Simulation summary

tetragonal potassium azide by r²SCAN -> volume 16.3 Å³ per atom; vs measured: volume = 16.62 Å³/atom (diffraction)